DFT results

orthorhombic ordered Cd₀.₆Zn₀.₄Se₀.₄Te₀.₆ [#44], -1% biaxial strain in the (010) plane by HSE12+SOC -> volume per atom 29.6 Å^3/atom
rhombohedral GeCrTe₃ [#148] by r²SCAN+rVV10 (remark: without LO-TO splitting) -> highest Γ-point phonon frequency 294 1/cm; vs experiment: highest zone-centre phonon = 297.4 cm⁻¹ (layered rhombohedral R-3, single crystal, 8 K, polarized Raman)
rhombohedral Hg₄Zn₃Se₂Te₅ [#160], +2.4% biaxial strain in the (11-20) plane, other dimensions held by PBEsol -> elastic strain energy 10.99 meV/atom, avg. in-plane stress (+ = tension) 2.330 GPa
tetragonal Mo₂IrRh [#123], +0.8% biaxial strain in the (001) plane by MS2 -> mean density of states in a window of roughly ±0.2 eV centred on EF 0.502 states/eV per atom, mean magnitude of the group velocity on the Fermi surface 7.068 10⁵ m/s, elastic strain energy 3.012 meV/atom, avg. in-plane stress (+ = tension) 4.586 GPa